First-principles data

Crystal  Space group  System  Functional  Remark  Result  experimental value
MgZnO2  R-3m  +0.8% uniaxial strain along [1-100]  DFT-LDA  -  calculated Eg (direct) 3.233 eV  MgZnO2 (alloy, P63mc): band gap = 4.5 eV (film)
wurtzite SiGe  P63mc  -2.4% biaxial strain in the (0001) plane  GFN1-xTB (tight binding)  -  reciprocal of the direction-averaged inverse hole effective mass 0.282 m_e; strain energy per atom 14.57 meV/atom; half-trace of the in-plane stress tensor (compression negative) -4.357 GPa  -
TaRuRhCu  P4mm  -  DFT (PBEsol)  -  volume 14.0 Å^3/atom  -
Al3PAsSb  Imm2  -  DFT (PBEsol)  -  volume 24.0 Å^3/atom  -
A15 Mo3Al  Pm-3n  -  DFT (PBE)  -  DOS within ~0.2 eV of EF 0.460 states/eV per atom  -
ScInN2  P3m1  -  DFT (PBEsol)  without LO-TO splitting  highest optical phonon frequency at Γ 562 cm⁻¹  -
WSiN2  P3m1  -  optB86b-vdW  doubtful: it includes the strain energy of another functional's geometry  enthalpy of formation -0.72 eV/atom  -
K2PtBr4  P4/mmm  +1% biaxial strain in the (001) plane  LAK  -  conduction-band effective mass 0.68 m_e  -
ZnSO4  I-4  -  DFT-LDA  -  volume 14.1 Å^3/atom  ZnSO4 (Pnma): volume = 11.55 Å³/atom (diffraction)
marcasite-type FeSe2  Pnnm  +2.4% biaxial strain parallel to (100), zero out-of-plane strain  DFT (PBEsol)  -  strain energy per atom 18.25 meV/atom; half-trace of the in-plane stress tensor (compression negative) 7.367 GPa  -
vacancy-ordered double perovskite Cs2PtCl6  Fm-3m  -  GW (G0W0 from PBE)  -  calculated bandgap energy 4.35 eV  optical gap = 2.16 eV (powder)
rock-salt ScS  Fm-3m  +3% biaxial strain in the (111) plane, other dimensions held  r2SCAN meta-GGA  -  lowest optical phonon frequency at Γ (imaginary shown as negative) 277.4 cm⁻¹  -
Ru  Fm-3m  -  DFT (PBEsol)  -  ω_max(Γ) of the simulation cell 156.4 cm⁻¹; Poisson's ratio (Voigt–Reuss–Hill average) 0.251; polycrystalline P-wave velocity 7.015 km/s; transverse sound velocity vt of the polycrystalline aggregate 4.044 km/s; Debye temperature from elastic wave velocities 563.1 K  Ru (P63/mmc): longitudinal speed of sound = 6.534 km/s (298 K); Ru (hcp, P63/mmc): Poisson's ratio = 0.251, transverse speed of sound = 3740 m/s; Ru (hexagonal, P63/mmc): Debye temperature = 600 K
antifluorite Li2O  -  (001) biaxial strain, ε = +1%  DFT (PBEsol)  -  reciprocal of the direction-averaged inverse hole effective mass 1.322 m_e; strain energy per atom 1.118 meV/atom; half-trace of the in-plane stress tensor (compression negative) 2.223 GPa  -
CsNa3F4  Pm-3m  -  DFT (PBEsol)  -  volume 18.1 Å^3/atom  -
face-centered cubic Au  -  -  DFT-LDA  -  volume 16.5 Å^3/atom  volume = 16.88 Å³/atom (293 K, diffraction)
body-centered tetragonal In  -  -  WC  -  basal-plane ρλ 6.712 10⁻¹⁶ Ω m²; out-of-plane (c-axis) ρλ product 7.243 10⁻¹⁶ Ω m²  -
Ta2MoB6  R-3m  -  PET-OMAD-S (machine-learned potential)  -  enthalpy of formation -0.59 eV/atom  -
K4Li4TeS3  I4mm  -  PET-OMAD-S (machine-learned potential)  -  VRH shear modulus G 15.77 GPa; Hill Young's modulus EH 39.07 GPa; ω_max(Γ) of the simulation cell 414.6 cm⁻¹; energy of mixing ΔE_mix (reference states: KLiTe and KLiS, both in space group P4/nmm) 27.42 meV/atom; Poisson's ratio (Voigt–Reuss–Hill average) 0.239; polycrystalline P-wave velocity 4.341 km/s  -
rock-salt CaS  Fm-3m  -  r2SCAN meta-GGA  -  calculated Eg (direct) 3.662 eV  smallest direct gap = 5.34 eV (NaCl structure, 2 K, at X)
SnSi3  Fmm2  -  DFT-LDA  -  enthalpy of formation 0.19 eV/atom  -
trigonal Mg3As2  -  -  HSE06@PBE  -  calculated bandgap energy 1.54 eV  Mg3As2 (cubic, Ia-3): band gap = 2.6 eV
zinc-blende BP  F-43m  -  rSCAN  -  volume 11.6 Å^3/atom  volume = 11.77 Å³/atom (diffraction)
vacancy-ordered double perovskite Cs2SnCl6  -  (001) biaxial strain, ε = +0.5%  AM05  -  conduction-band effective mass 0.68 m_e  -